Computed values

With DFT (PBE), we obtain for SnZnTe2 in R-3m a volume of 28.6 Å³/atom. In the lab, unstrained KMnF3 (Pm-3m) shows a volume of 14.65 Å³/atom (293 K, diffraction). Calculations on cubic perovskite KMnF3 (+2% (001) biaxial strain) with DFT (PBEsol) yield a volume of 15.0 Å³/atom. Calculations on InGaAlN3 in P3m1, no. 156 (+1.5% (0001) biaxial strain) with HSE06@PBE yield a calculated band gap of 1.89 eV. With DFT (PBE), we obtain for B2 AuLi a volume of 15.5 Å³/atom. With DFT (PBE), we obtain for LuCrSn in Pnma, no. 62 a net spin moment of 0.00 μB per atom. Calculations on Lu5Fe2B2C5 in Cmmm, no. 65 with DFT (PBE) yield a net spin moment of 0.00 μB per atom. With r2SCAN meta-GGA, we obtain for K2SnBr6 in P2_1/c, no. 14 (-1.5% (001) biaxial strain) an energy relative to the unstrained structure of 0.696 meV per atom and an average of the two in-plane principal stresses (tension taken as positive) of -0.194 GPa. With DFT (PBEsol), we obtain for W2MoSi6 in C222, no. 21 (pressure: 8 GPa) a volume of 12.9 Å³/atom. With DFT (PBEsol), we obtain for SrCa2F6 in P-3m1, no. 164 a harmonic average of the effective mass of holes over crystal directions of 2.254 m_0, a Hill shear modulus of 37.63 GPa, a Hill Young's modulus E_H of 97.74 GPa, a c11 of 126.4 GPa and a c12 of 55.61 GPa. With DFT (PBEsol), we obtain for ordered PbS0.5Se0.5Te in C2/m, no. 12 (cell parameters taken from Sn2SSeTe2) a density of states N(E) averaged over approximately E_F ± 0.4 eV of 0.667 states/eV per atom. With MACE-MPA-0 (machine-learned potential), we obtain for CoAg2Cu2 in R3m, no. 160 (+1.5% (0001) biaxial strain) a volume of 14.7 Å³/atom. Calculations on LaBi2FeO6 in R3 with r2SCAN meta-GGA yield a calculated band gap of 1.88 eV. With DFT (PBEsol), we obtain for LiNbSO in Pmm2, no. 25 (remark: doubtful: it includes the strain energy of another functional's geometry) a formation energy of -1.52 eV atom⁻¹. Calculations on Ba2ZrSnO6 in P4/mmm, no. 123 with rSCAN yield a harmonic average of the effective mass of holes over crystal directions of 1.405 m_0. Calculations on monoclinic InGaO3 (pressure: 10 GPa) with DFT-LDA (remark: doubtful) yield a harmonic average of the effective mass of holes over crystal directions of 1.797 m_0. Experimentally, TaSi2 (P6422) has a volume of 14.47 Å³/atom (diffraction). With DFT (PBE), we obtain for TaSi2 in Fddd a volume of 14.8 Å³/atom. Calculations on ordered Mg0.6Cd0.4O in Immm, no. 71 with DFT (PBE) yield a volume of 11.3 Å³/atom. With PET-MAD-S 1.6 (machine-learned potential), we obtain for Pb3GeSi6 in R3m, no. 160 a Hill shear modulus of 30.50 GPa, a Hill Young's modulus E_H of 78.21 GPa, a c11 of 100.9 GPa, a c12 of 38.08 GPa, a c13 of 35.62 GPa and a c33 of 119.3 GPa. With r2SCAN meta-GGA, we obtain for Pb3Zr2TiO9 in Amm2 (-1.5% biaxial strain in the (100) plane) (remark: doubtful) an effective mass of electrons of 1.77 m_0. Experiment gives unstrained Ir (Fm-3m) a volume of 14.15 Å³/atom (diffraction). With MEAM (force field), we obtain for hcp Ir in P6_3/mmc, no. 194 (+2% (0001) biaxial strain) a volume of 14.6 Å³/atom. Calculations on MgSn2O5 in Cmcm, no. 63 with DFT (PBE) yield a calculated band gap of 1.77 eV. In experiments on unstrained AlAs (zinc blende, F-43m), the highest zone-centre phonon is 363 cm⁻¹ (Raman). Calculations on WZ AlAs (+3.6% (10-10) biaxial strain) with DFT (PBEsol) (remark: without LO-TO splitting) yield a highest optical phonon frequency at Γ of 342 cm⁻¹. Calculations on a 2D slab of SnSb2Te4 with HSE06 hybrid DFT (remark: doubtful: the step to a band edge, which was taken from another method's bands, may not hold here) yield a calculated band gap of 0.81 eV. Calculations on Zr3Mo3Si2 in R32 with DFT (PBEsol) yield a formation energy of -0.34 eV atom⁻¹. Calculations on gray As in R-3m (at 2 GPa, started as R-3m) with PET-OMat-S (machine-learned potential) (remark: doubtful: it includes the strain energy of another functional's geometry) yield a ΔH relative to Cmce of -43.95 meV per atom. With MACE-MPA-0 (machine-learned potential), we obtain for Mg3Sb2P4 in P-43m, no. 215 (+3.6% (001) biaxial strain) (remark: without LO-TO splitting) a highest optical phonon frequency at Γ of 276 cm⁻¹. Calculations on Hf3Zr2B4N in R3m, no. 160 with DFT (PBE) (remark: doubtful: it includes the strain energy of another functional's geometry) yield a formation energy of -0.71 eV atom⁻¹. With DFT (PBE), we obtain for HgMn3Te4 in P-3m1 (no spin) a density of states N(E) averaged over approximately E_F ± 0.4 eV of 1.103 states/eV per atom. Calculations on Y3Sc2InN6 in P3m1, no. 156 with HSE06 hybrid DFT yield a calculated band gap of 1.47 eV. In the lab, Ga0.25Al0.75N (alloy, wurtzite, P63mc) shows a band gap of 5.25 eV (film, 300 K, deep-UV photoluminescence). Calculations on ordered Ga0.25Al0.75N in Cm, no. 8 (+1% (001) biaxial strain) with PW91 yield a calculated band gap of 3.38 eV. With EAM (force field), we obtain for CoCu in R-3m, no. 166 (remark: without LO-TO splitting) a highest optical phonon frequency at Γ of 300 cm⁻¹. Calculations on 1:2 ordered perovskite Ba3CaTa2O9 with DFT (PBEsol) yield an effective mass of electrons of 0.61 m_0.